DFT results

When cubic Ni₄MgGd in F-43m is calculated with DFT-r2SCAN, the bulk modulus is 131 GPa.

When orthorhombic TiLa₂N₃ in Immm is calculated with DFT-r2SCAN, the bulk modulus is 148 GPa.

When monoclinic In₂Te₂S in Cc is calculated with r²SCAN+rVV10, the bulk modulus is 28 GPa.

We ran DFT-r2SCAN on ScAl2Ge in I4/mmm and found that its bulk modulus is 93 GPa.

When Sc6AsSe5 in C2/m is calculated with DFT-PBEsol, the bulk modulus is 89 GPa.

We ran DFT-r2SCAN on orthorhombic IrZr₂ in Pnma and found that its bulk modulus is 141 GPa.

We ran DFT-r2SCAN on orthorhombic CoYB₄ in Pbam and found that its bulk modulus is 202 GPa.

When monoclinic Sn₂MnSr₂O₈ in C2/m is calculated with r²SCAN+U, the bulk modulus is 116 GPa.

When In2V2O7 in C2/m is calculated with r²SCAN+U, the bulk modulus is 133 GPa.

When monoclinic TaCoCa₂O₆ in P2₁/m is calculated with r²SCAN+U, the bulk modulus is 172 GPa.

We ran DFT (LDA) on monoclinic Ca₄Ni₃C₃N₂ in C2/m and found that its bulk modulus is 92 GPa.

We ran r²SCAN+rVV10 on tetragonal Al₂RhMn in P4/mmm and found that its bulk modulus is 136 GPa.

When Zr2NiP in P21/m is calculated with DFT-r2SCAN, the bulk modulus is 162 GPa.

We ran DFT-r2SCAN on trigonal Al₂K₂Sb₂O₇ in P-3m1 and found that its bulk modulus is 52 GPa.

We ran r²SCAN+rVV10 on tetragonal Cd₂HgTe₂Se in I-4m2 and found that its bulk modulus is 46 GPa.

When trigonal Lu₂CH₂ in P-3m1 is calculated with DFT-r2SCAN, the bulk modulus is 109 GPa.

We ran DFT (LDA) on hexagonal GaY₃N₂ in P6₃/mmc and found that its bulk modulus is 118 GPa.

When O'3-sodium nickel dioxide in C2/m is calculated with DFT-PBEsol, the bulk modulus is 123 GPa. When NaNiO2 (C2/m) is measured, the bulk modulus is 119.6 GPa (monoclinic Jahn-Teller distorted layered, 290 K, high-pressure neutron powder diffraction).

We ran r²SCAN+rVV10 on tetragonal BiLa₄Te₃ in I4/mmm and found that its bulk modulus is 59 GPa.

When hexagonal Al₃PdGd₂ in P6₃/mmc is calculated with DFT-r2SCAN, the bulk modulus is 91 GPa.

When tetragonal CoMg₄Sc₂ in I4/mmm is calculated with DFT-r2SCAN, the bulk modulus is 53 GPa.

We ran DFT-r2SCAN on Ag8In8OTe15 in C2 and found that its bulk modulus is 40 GPa.

When rhombohedral CoBa₄O₆ in R-3c is calculated with r²SCAN+rVV10, the bulk modulus is 90 GPa.

When monoclinic NiSc₂Si₃ in P2₁/m is calculated with DFT-r2SCAN, the bulk modulus is 125 GPa.

We ran DFT-r2SCAN on tetragonal V₂Ba₂O₅ in P4/mmm and found that its bulk modulus is 127 GPa.

When monoclinic manganese(II) metasilicate (MnSiO₃) in C2/c is calculated with r²SCAN+U+rVV10, the bulk modulus is 83 GPa. When it is measured, the bulk modulus is 88 GPa (clinopyroxene HP-C2/c, high-pressure phase).

We ran DFT-r2SCAN on cubic V₃Ta₃C in Fd-3m and found that its bulk modulus is 229 GPa.

We ran r²SCAN+rVV10 on tetragonal RhIn₇As₈S₃₂ in I-4 and found that its bulk modulus is 23 GPa.

When orthorhombic ZrGe₂O₆ in Pbcn is calculated with DFT-r2SCAN, the bulk modulus is 231 GPa.

When orthorhombic MnVB₃ in Cmcm is calculated with DFT-r2SCAN, the bulk modulus is 264 GPa.

When tetragonal AgSc₂Si₂ in P4/mbm is calculated with DFT-r2SCAN, the bulk modulus is 104 GPa.

We ran DFT-r2SCAN on trigonal La₈CaSrSi₆O₂₆ in P3 and found that its bulk modulus is 122 GPa.